Crystal, Symmetry, experiment, Method, V/N [A^3/atom]
HfZr2CN2, Immm, -, r²SCAN, 12.2
SnNiCo, #194, volume 12.76 Å³/atom (diffraction), r²SCAN, 13.8